Calculations on Al5As2Bi3 (R3m, No. 160) with optB88-vdW (remark: doubtful: it includes the strain energy of another functional's geometry) yield an enthalpy of formation of -0.2 eV per atom. Calculations on L21 CrCo2In with PBEsol+DMFT yield a maximum dynamically screened moment of a d shell in the paramagnetic state of 3.169 μB and a maximum short-time (τ = 0) d-shell moment of 3.504 μB. Calculations on HgMn3STe3 (C2, No. 5) with PBEsol yield an arithmetic mean of the Voigt and Reuss shear moduli of 11.15 GPa, a Hill-averaged Young's modulus of 30.73 GPa, a largest atomic spin magnetic moment of 4.080 μB, a ν (Hill average) of 0.378, a longitudinal sound velocity vl (polycrystalline) of 3.107 km s⁻¹ and a S-wave velocity of the polycrystalline material of 1.377 km s⁻¹. With PBEsol, we obtain for CdB (R-3m, No. 166) an in-plane ρ0 × λ (⊥ c) of 8.277 10⁻¹⁶ Ω m² and a ρ × λ parallel to the c axis of 11.16 10⁻¹⁶ Ω m². Calculations on ZrNb4 (C2/m, No. 12) (with the lattice vectors of TiNb4) with PET-OMat-S (machine-learned potential) yield a lowest optical phonon frequency at Γ (imaginary shown as negative) of 89.01 cm^-1. With PBEsol, we obtain for K2ScSbTe3S (Pm, No. 6) (uniaxial ε_[001] = +2.4%, ε⊥ = 0) a low-frequency dielectric constant of 22. With r2SCAN, we obtain for V5Pt (Cmmm, No. 65) a mean atomic volume of 13 Å³/atom. Calculations on SrCaNb2B8 (Immm, No. 71) with r2SCAN+SOC yield an enthalpy of formation of -0.5 eV per atom. Calculations on FeAlH6 (R-3) with BEEF-vdW yield an enthalpy of formation of 0.3 eV per atom. Experiment gives In0.5Al0.5N (alloy, wurtzite, P63mc) an optical gap of 2.56 eV (film, sputtered on sapphire, degenerate n-type 10^20-10^21 cm-3, Burstein-Moss shifted). With LDA, we obtain for ordered In0.5Al0.5N (P3m1, No. 156) (external pressure of 6 GPa) a calculated minimum direct energy gap of 1.088 eV. Calculations on LaAuSeTe (R-3m) with PBEsol yield a mean atomic volume of 29 Å³/atom. With PBEsol, we obtain for Zr2CdC (P63/mmc) a D(E) averaged from about 0.2 eV below to about 0.2 eV above EF of 0.692 states/eV per atom. Calculations on SrSc2O4 (Pnma) with SevenNet-l3i5 (machine-learned potential) yield an enthalpy of formation of -3.3 eV per atom. With rVV10, we obtain for WTeSe4 (P2/m, No. 10) a D(E) averaged from about 0.4 eV below to about 0.4 eV above EF of 0.543 states/eV per atom and a maximum phonon frequency at Γ (simulation cell) of 210.1 cm^-1. With r2SCAN, we obtain for B2 cobalt aluminide (Pm-3m, No. 221) a D(E) averaged from about 0.4 eV below to about 0.4 eV above EF of 0.457 states/eV per atom. Calculations on CaZn3O4 (Amm2, No. 38) with LDA yield a calculated electronic band gap of 1.3 eV. Experiment gives BaWO4 (I41/a) at ambient pressure a highest zone-centre phonon of 925 cm⁻¹ (spontaneous Raman). Calculations on scheelite-type BaWO4 (I41/a) (at 3 GPa) with PBEsol (remark: without LO-TO splitting) yield a top zone-centre optical mode of 928 cm^-1. With AM05+U, we obtain for MgZn3Se3Te (Pmm2, No. 25) a conduction-band effective mass of 0.13 m_e. Calculations on Au2MnZrSe4 (Fmm2, No. 42) with PBEsol+U yield a largest atomic spin magnetic moment of 4.443 μB. Calculations on IrLiIn2 (Fm-3m, No. 225) (with the lattice vectors of IrRhIn2) with BEEF-vdW yield a calculated electronic band gap of 0.0 eV. Calculations on NiAgCu2 (I-4m2, No. 119) with WC yield a calculated electronic band gap of 0.0 eV. With r2SCAN, we obtain for HfFeNiSi2 (I-4m2, No. 119) (-0.8% [001] uniaxial strain) an average transverse strain of 0.226 %. With rev-vdW-DF2, we obtain for SnPbScI7 (Cm, No. 8) (remark: doubtful) a conduction-band effective mass of 1.18 m_e. Calculations on CsCl-type ZrZn with r2SCAN+SOC yield an enthalpy of formation of -0.3 eV per atom. With MACE-MPA-0 (machine-learned potential), we obtain for HfTi3Ga2 (P-3m1) an enthalpy of formation of -0.4 eV per atom. When BaZrO3 (cubic perovskite, Pm-3m) is measured, the density is 6.24 g/cm³. With PBEsol, we obtain for BaZrO3 (barium zirconate) (P63/mmc, No. 194) a ρ of 6.051 g/cc, a mean NN distance of 2.220 angstrom, an a-axis lattice constant of 5.973 angstrom, a lattice constant c of 14.74 angstrom and a mean bond length between the Zr site and its 6 nearest neighbours of 2.091 angstrom. With HISS, we obtain for SrCuGa2Sn (Imm2, No. 44) (with the lattice vectors of SrAuGa2Sn) a calculated electronic band gap of 0.0 eV. Calculations on Mg3Zr2Ru (P4/mmm, No. 123) with HSE12+SOC yield a calculated electronic band gap of 0.0 eV. Calculations on CsInSe (Cmcm) with BEEF-vdW yield a calculated electronic band gap of 0.0 eV. With PBEsol, we obtain for Ru3Ni2 (Cmmm) a calculated electronic band gap of 0.0 eV. With MACE-MPA-0 (machine-learned potential), we obtain for KRhO2 (R3m, No. 160) an enthalpy of formation of -1.1 eV per atom. Calculations on AuSn (Fm-3m, No. 225) with BEEF-vdW (remark: doubtful) yield a D(E) averaged from about 0.4 eV below to about 0.4 eV above EF of 0.541 states/eV per atom.